{"formula": "Sr2TlInI6", "sg": "R3", "xc": "HSE", "lattice parameter a [Å]": 8.669, "c-axis lattice parameter [Å]": 22.43}
{"formula": "MnRh3Ga2", "sg": "P-3m1", "xc": "GGA-PBEsol", "lattice parameter a [Å]": 4.226, "c-axis lattice parameter [Å]": 5.188}
{"formula": "InGaSb2", "sg": "C222", "case": "Cd dopant on an In site (CdIn), 1-in-8 replacement", "xc": "r²SCAN", "lattice parameter a [Å]": 3.235, "b-axis length [Å]": 7.881, "c-axis lattice parameter [Å]": 7.994, "average distance from the dopant site to its 6 nearest neighbors [Å]": 3.071, "change in average atomic volume [%]": -0.454}
{"formula": "CrFe4Rh", "sg": "F-43m", "xc": "r²SCAN", "lattice parameter a [Å]": 6.784}
{"formula": "BaHfV2O8", "sg": "P-3m1", "case": "Mo dopant on a vanadium site (Mo_V), 1-in-6 replacement", "xc": "r²SCAN", "lattice parameter a [Å]": 5.656, "c-axis lattice parameter [Å]": 7.295, "average distance from the dopant site to its 4 nearest neighbors [Å]": 1.779, "change in average atomic volume [%]": 1.525}
{"formula": "HfPdSi", "sg": "Pnma", "case": "Bi substituting for Si, 1 in 8", "xc": "r²SCAN", "lattice parameter a [Å]": 6.631, "b-axis length [Å]": 3.939, "c-axis lattice parameter [Å]": 7.640, "average distance from the dopant site to its 9 nearest neighbors [Å]": 2.830, "change in average atomic volume [%]": 3.803}
{"formula": "Fe3PtNi4", "sg": "R-3m", "xc": "r²SCAN", "lattice parameter a [Å]": 5.111, "c-axis lattice parameter [Å]": 12.56}
{"formula": "YZr3N4", "sg": "Pm-3m", "case": "Ta substituting for Zr, 1 in 12", "xc": "r²SCAN", "lattice parameter a [Å]": 4.638, "average distance from the dopant site to its 6 nearest neighbors [Å]": 2.273, "change in average atomic volume [%]": -0.916}
{"formula": "Mo3S5Se", "sg": "P3m1", "xc": "r2SCAN+rVV10", "lattice parameter a [Å]": 3.196, "c-axis lattice parameter [Å]": 18.74}
{"formula": "Pt5Ni3Ge7Si", "sg": "Pm", "case": "Al substituting for Ge (site 7 of 7), 1 in 21", "xc": "r²SCAN", "lattice parameter a [Å]": 8.201, "b-axis length [Å]": 3.607, "c-axis lattice parameter [Å]": 8.203, "average distance from the dopant site to its 8 nearest neighbors [Å]": 2.613, "change in average atomic volume [%]": -0.281}
{"formula": "Mg3CdZn2Te6", "sg": "P1", "case": "Sb substituting for Te (site 5 of 6), 1 in 24", "xc": "HSE", "lattice parameter a [Å]": 4.455, "b-axis length [Å]": 9.055, "c-axis lattice parameter [Å]": 10.15, "average distance from the dopant site to its 4 nearest neighbors [Å]": 2.796, "change in average atomic volume [%]": -0.009}
{"formula": "hafnium digermanide (HfGe2)", "sg": "C2/c", "xc": "r²SCAN", "lattice parameter a [Å]": 3.786, "b-axis length [Å]": 15.04, "c-axis lattice parameter [Å]": 3.747}
{"formula": "Co3Pd2", "sg": "P-6m2", "case": "Fe dopant on a Co site (FeCo) (site 1 of 4), 5.56% Fe substitution", "xc": "GGA-PBEsol", "lattice parameter a [Å]": 2.613, "c-axis lattice parameter [Å]": 20.84, "average distance from the dopant site to its 12 nearest neighbors [Å]": 2.567, "change in average atomic volume [%]": 0.273}
{"formula": "Ga2PAs", "sg": "P21/m", "xc": "r²SCAN", "lattice parameter a [Å]": 6.799, "b-axis length [Å]": 3.926, "c-axis lattice parameter [Å]": 6.885}
{"formula": "GaBAs2", "sg": "I-42d", "xc": "r²SCAN", "lattice parameter a [Å]": 5.270, "c-axis lattice parameter [Å]": 10.21}
{"formula": "Ba2Sr2Cu", "sg": "P4/mmm", "xc": "r²SCAN", "lattice parameter a [Å]": 6.273, "c-axis lattice parameter [Å]": 6.403}
{"formula": "Ra2AsI", "sg": "R-3m", "xc": "r²SCAN", "lattice parameter a [Å]": 4.982, "c-axis lattice parameter [Å]": 25.79}
{"formula": "Y4AlSe2", "sg": "P21/m", "xc": "r²SCAN", "lattice parameter a [Å]": 4.007, "b-axis length [Å]": 13.81, "c-axis lattice parameter [Å]": 6.981}
{"formula": "gallium monosulfide (GaS)", "sg": "R-3m", "case": "Ge dopant on a Ga site (GeGa), 1-in-14 replacement", "xc": "r2SCAN+D3(BJ)", "lattice parameter a [Å]": 3.607, "c-axis lattice parameter [Å]": 23.23, "average distance from the dopant site to its 4 nearest neighbors [Å]": 2.467, "change in average atomic volume [%]": 1.069}
{"formula": "InSnSb", "sg": "P63mc", "xc": "GGA-PBEsol", "lattice parameter a [Å]": 4.242, "c-axis lattice parameter [Å]": 11.09, "mass density [g/cm3]": 6.824, "average distance from each atom to its closest neighbor [Å]": 3.018, "separation of the closest pair of atoms [Å]": 2.990}
{"formula": "strontium yttrate (SrY2O4)", "sg": "Cmcm", "case": "Ca dopant on a Sr site (CaSr), 1-in-4 replacement", "xc": "r²SCAN", "lattice parameter a [Å]": 3.350, "b-axis length [Å]": 11.11, "c-axis lattice parameter [Å]": 11.04, "average distance from the dopant site to its 6 nearest neighbors [Å]": 2.529, "change in average atomic volume [%]": -1.230}
{"formula": "LaPtGa3", "sg": "Fmm2", "xc": "r²SCAN", "remark": "doubtful: the k-mesh, or the interpolation on it, may be too coarse", "lattice parameter a [Å]": 6.171, "b-axis length [Å]": 6.188}
{"formula": "Mg2ZnO3", "sg": "P4/mmm", "case": "Bi dopant on a Zn site (BiZn), 1-in-8 replacement", "xc": "r²SCAN", "lattice parameter a [Å]": 3.034, "c-axis lattice parameter [Å]": 12.95, "average distance from the dopant site to its 6 nearest neighbors [Å]": 2.307, "change in average atomic volume [%]": 5.332}
{"formula": "RbSmSe2", "sg": "R-3m", "measured": "a = 4.28, c = 23.647 Å (153 K, X-ray diffraction)", "xc": "GGA-PBEsol", "lattice parameter a [Å]": 4.300, "c-axis lattice parameter [Å]": 23.37, "mass density [g/cm3]": 5.242, "average distance from each atom to its closest neighbor [Å]": 3.045, "separation of the closest pair of atoms [Å]": 2.918}